{"formula": "Pt₅Ni₇", "sg": "No. 47", "xc": "MEAM (force field)", "V/N [Å^3/atom]": 12.7}
{"formula": "Sc₂NiCu₂", "sg": "No. 139", "xc": "HSE06", "density of states within about 0.2 eV of the Fermi energy [states/eV per atom]": 0.416}
{"formula": "RhCo₃", "sg": "No. 187", "case": "-0.5% uniaxial strain along [0001]", "xc": "CHGNet 0.3.0 (machine-learned potential)", "V/N [Å^3/atom]": 11.9}
{"formula": "Hg2Zn5O7", "sg": "I-4m2", "xc": "MACE-MPA-0+D3(BJ) (machine-learned potential)", "V/N [Å^3/atom]": 13.6}
{"formula": "In₅Al₂P₅As₂", "sg": "No. 44", "xc": "r2SCAN", "formation enthalpy [eV/atom]": -0.45}
{"formula": "Ti₅Pt₃Ni₂Ge₅", "sg": "No. 5", "xc": "HSE06", "computed Eg (direct) [eV]": 1.273}
{"formula": "Ba₂CdS₃", "sg": "No. 62", "experiment": "volume 27.77 Å³/atom (diffraction)", "xc": "PBEsol", "V/N [Å^3/atom]": 27.1}
{"formula": "Ti₃Sn", "sg": "No. 221", "case": "+0.8% biaxial strain in the (001) plane", "xc": "r2SCAN", "remark": "doubtful: the average over energy may be far from the value at the Fermi level itself, and can even change the other way", "density of states within about 0.2 eV of the Fermi energy [states/eV per atom]": 1.222}
{"formula": "Fe₄Al", "sg": "No. 87", "xc": "AM05", "density of states within about 0.2 eV of the Fermi energy [states/eV per atom]": 0.906, "spin polarization P close to the Fermi level [%]": -14.56, "largest single-site spin moment (m_max) [μ_B]": 2.096}
{"formula": "ZrTaNb", "sg": "No. 156", "xc": "WC", "density of states within about 0.2 eV of the Fermi energy [states/eV per atom]": 1.415, "⟨vF⟩ [10⁵ m/s]": 2.925}
{"formula": "C₄Se₆", "sg": "No. 14", "xc": "r²SCAN+D3(BJ)", "computed Eg (direct) [eV]": 1.306}
{"formula": "La₂STeH₂", "sg": "No. 164", "case": "+1% uniaxial strain along [1-100]", "xc": "HSE06", "computed Eg (direct) [eV]": 2.502, "orientationally averaged effective hole mass (harmonic average) [m_e]": 0.665, "strain energy [meV atom⁻¹]": 0.724, "applied uniaxial stress (σ > 0 for tension) [GPa]": 1.211}
{"formula": "ordered ScHf₀.₅Ti₀.₅RuCo", "sg": "No. 99", "case": "+2.25% shear strain between [001] and [110]", "xc": "CHGNet 0.3.0 (machine-learned potential)", "strain energy [meV atom⁻¹]": 0.377, "tangential stress [GPa]": 0.343}
{"formula": "Nb₃CrAl₂B₂", "sg": "No. 156", "case": "on the lattice of Nb3CrAl2C2", "xc": "PBEsol", "density of states within about 0.2 eV of the Fermi energy [states/eV per atom]": 0.444, "Hill shear modulus [GPa]": 120.5, "polycrystalline Young's modulus (Hill) [GPa]": 301.0, "c11 [GPa]": 343.2, "c12 [GPa]": 119.3, "c13 [GPa]": 142.5}
{"formula": "MgVI4", "sg": "P2/m", "xc": "rev-vdW-DF2", "magnetic moment [Bohr magnetons per atom]": 0.50}
{"formula": "D019 Ti₃Al", "experiment": "formation enthalpy -100.4 kJ/mol (300 K)", "xc": "AM05", "remark": "doubtful: it includes the strain energy of another functional's geometry", "formation enthalpy [eV/atom]": -0.29}
{"formula": "D019 WCo₃", "case": "+1.6% biaxial strain in the (10-10) plane", "xc": "LDA", "density of states within about 0.2 eV of the Fermi energy [states/eV per atom]": 1.041}
{"formula": "NaBrF₂", "sg": "No. 166", "case": "at 15 GPa", "xc": "PBEsol+D3", "V/N [Å^3/atom]": 13.8}
{"formula": "PbSn₂Se₃", "sg": "No. 71", "xc": "PBEsol", "formation enthalpy [eV/atom]": -0.50}
{"formula": "PtAu₅", "sg": "No. 189", "xc": "PBEsol", "density of states within about 0.2 eV of the Fermi energy [states/eV per atom]": 0.333}
{"formula": "Lu₂BiO₂", "sg": "No. 139", "xc": "SOGGA", "V/N [Å^3/atom]": 18.5}
{"formula": "MgY₂Ni₉", "sg": "No. 160", "case": "+0.75% biaxial strain in the (10-10) plane", "xc": "r2SCAN", "magnetic moment [Bohr magnetons per atom]": 0.23}
{"formula": "Mn₂Hf₂CSi₂", "sg": "No. 139", "case": "spins ferromagnetic", "xc": "LDA", "magnetic moment [Bohr magnetons per atom]": 0.21}
{"formula": "Cu₃AsSe₄", "sg": "No. 121", "case": "+1.8% shear strain between [100] and [001]", "experiment": "unstrained Cu3AsSe4 (I-42m): band gap 0.88 eV (298 K)", "xc": "HSE06", "computed band-gap energy [eV]": 0.00}
{"formula": "Ru₃Ga", "sg": "No. 221", "xc": "HSE06", "computed band-gap energy [eV]": 0.00}
{"formula": "Co₂Cu₅Ni₅", "sg": "No. 12", "case": "+0.75% biaxial strain in the (001) plane", "xc": "HSE06", "remark": "doubtful: the average over energy may be far from the value at the Fermi level itself, and can even change the other way", "density of states within about 0.4 eV of the Fermi energy [states/eV per atom]": 0.267}
{"formula": "ZrPt2SSe5", "sg": "P3m1", "xc": "mBEEF", "computed band-gap energy [eV]": 0.00}
{"formula": "YAl₂BN₄", "sg": "No. 10", "xc": "MS0", "electron band mass [m_e]": 0.44}
{"formula": "AsOF", "sg": "No. 92", "xc": "r2SCAN", "crystal density [g/cm3]": 4.104, "average nearest-neighbor distance [Å]": 1.824, "lattice parameter along the a axis [Å]": 5.053, "lattice parameter c [Å]": 6.969, "mean bond length between the As site and its 6 nearest neighbours [Å]": 2.229}
{"formula": "ZnPbSn4N2", "sg": "P-6m2", "xc": "optB88-vdW", "formation enthalpy [eV/atom]": 0.32}
{"formula": "NbRe₂Se₂Te₄", "sg": "No. 156", "xc": "optPBE-vdW", "density of states within about 0.2 eV of the Fermi energy [states/eV per atom]": 0.862, "spin polarization P close to the Fermi level [%]": 18.82, "largest single-site spin moment (m_max) [μ_B]": 0.600}
{"formula": "AsNS₂Cl₆", "sg": "No. 71", "xc": "evGW0@r²SCAN", "computed band-gap energy [eV]": 3.86}